First-principles data

HSE06@PBE predicts that rhombohedral Cd₂AlNbS₆ (R3, rhombohedral) (under biaxial strain of +1.5% in the (112̄0) plane) has a theoretical Eg^dir of 2.089 eV.

HSE06@PBE predicts that GeSnS2 (P4mm) has a theoretical Eg^dir of 0.833 eV.

HSE06@PBE predicts that tetragonal ordered Hf₀.₂₅Zr₀.₇₅O₂ (I4̄2m, tetragonal) has a theoretical Eg^dir of 6.177 eV.

PW91 predicts that tetragonal Hf₂ZrTiO₈ (P4̄2m, tetragonal) (under biaxial strain of +1.2% in the (001) plane) has a theoretical Eg^dir of 3.321 eV.

HSE06@PBE predicts that HfZrO4 (P-4m2) (+1.5% biaxial strain in the (001) plane) has a theoretical Eg^dir of 6.099 eV.

PW91 gives an ultrathin sheet of ScAsSe₂Te (in the unit cell of ScSbSe₂Te) a theoretical Eg^dir of 0.320 eV.

PBE predicts that tetragonal BaPbSn₂O₆ (P4/mmm, tetragonal) (uniaxial strain ε = +0.5% along [001]) has a theoretical Eg^dir of 1.528 eV.

r²SCAN predicts that PbSn3O8 (Cmmm) has a theoretical Eg^dir of 0.675 eV.

HSE03 predicts that Zn4SSe2Te (Pmm2) (-2% uniaxial strain along [100]) has a theoretical Eg^dir of 1.858 eV.

HSE06@PBE gives NaH (Fm-3m) (-1.2% uniaxial strain along [001]) a theoretical Eg^dir of 5.833 eV.

HSE06@PBE predicts that trigonal BeZnSeTe (P3m1, trigonal) (under biaxial strain of -1.5% in the (0001) plane) has a theoretical Eg^dir of 2.048 eV.

HSEsol predicts that YPb2TaO6 (Pmm2) has a theoretical Eg^dir of 3.511 eV.

HSE06 gives LiGaSiO4 (C2/m) a theoretical Eg^dir of 5.532 eV.

PBE0 gives orthorhombic Cs₂LiVO₄ (Cmc2₁, orthorhombic) (under biaxial strain of +2% in the (001) plane) a theoretical Eg^dir of 6.394 eV.

Measurements on In0.5Al0.5N (alloy, wurtzite, P63mc) find an optical gap of 2.56 eV (film, sputtered on sapphire, degenerate n-type 10^20-10^21 cm-3, Burstein-Moss shifted). PBE predicts that trigonal ordered In₀.₅Al₀.₅N (P3m1, trigonal) (in the unit cell of GaAlN₂) has a theoretical Eg^dir of 0.690 eV.

In the lab, Mg0.5Zn0.5O (alloy, P63mc) shows a band gap of 4.5 eV (film). PBE predicts that monoclinic ordered Mg₀.₅Zn₀.₅O (Cm, monoclinic) (under biaxial strain of +1% in the (010) plane) has a theoretical Eg^dir of 1.806 eV.

HSE06@PBE predicts that Na2HPO4 (P21) (-1% uniaxial strain along [010]) has a theoretical Eg^dir of 6.926 eV.

GW (G₀W₀@PBE) gives hexagonal LiCoO₂ (P6₃mc, hexagonal) a theoretical Eg^dir of 1.954 eV.

HSE03 predicts that AlIn3O6 (R3) (-1.6% biaxial strain in the (0001) plane) has a theoretical Eg^dir of 3.116 eV.

GLLB-SC gives rhombohedral ScAlO₃ (R3m, rhombohedral) (uniaxial strain ε = -1% along [112̄0]) a theoretical Eg^dir of 7.388 eV.

HSE06@PBE predicts that monoclinic GaAl₂Sb₃ (Cc, monoclinic) has a theoretical Eg^dir of 1.533 eV.

SCAN gives trigonal In₃Ga₂AlP₆ (P3m1, trigonal) (under biaxial strain of +2.4% in the (0001) plane) a theoretical Eg^dir of 0.927 eV.

LDA gives rhombohedral ordered Hg₀.₅Zn₀.₅S (R3m, rhombohedral) (under biaxial strain of +1% in the (0001) plane) a theoretical Eg^dir of 0.478 eV.

HSE06@PBE gives tetragonal Zr₃SnO₈ (I4̄2m, tetragonal) a theoretical Eg^dir of 5.483 eV.